SnHgCuAgSe4 (space group I-4) | r²SCAN0 | calculated band gap: 1.02 eV
Ruddlesden-Popper Ba2SnO4 (space group I4/mmm), +4.5% shear strain between [001] and [100] | MS1 | calculated band gap: 3.20 eV
W3Ta2V (space group P4/mmm) | HSE | calculated band gap: 0.00 eV
ordered MoS1.5Se0.5 (space group Pm) | vdW-DF3-opt1 | calculated band gap: 0.78 eV; vs measured: MoS1.5Se0.5 (alloy, P63/mmc): optical gap 1.79 eV (1 layer, photoluminescence)
WCa3O6 (space group P2_1/c), +2.25% shear strain between [100] and [010] | MS-B86bl | calculated band gap: 3.46 eV; vs measured: unstrained WCa3O6 (P21/c): band gap 3.6 eV (powder, diffuse reflectance)
SrLa2 (space group I4/mmm) | WC | calculated band gap: 0.00 eV
Sc4PdAg (space group Cmmm) | HISS+SOC | calculated band gap: 0.00 eV
Hf5ZrGa2N2 (space group Amm2), on the lattice of ZrV5Ga2N2 | GGA-PBEsol | calculated band gap: 0.00 eV
BaSi2 (space group P6/mmm), +1% uniaxial strain along [11-20] | r²SCAN | calculated band gap: 0.00 eV; vs measured: unstrained BaSi2 (orthorhombic): band gap 1.3 eV (polycrystal, resistivity vs temperature)
W2Nb3TaC3 (space group P3m1) | r²SCAN+rVV10+SOC | calculated band gap: 0.00 eV
CrSi2 (space group Fddd), +2% biaxial strain in the (001) plane | revM06 | calculated band gap: 2.11 eV; vs measured: unstrained CrSi2 (P6222): band gap 0.3 eV (300 K)
ordered ZnSe0.6S0.2Te0.2 (space group Cm), +2% biaxial strain in the (001) plane, other dimensions held | GLLB-SC | calculated band gap: 1.64 eV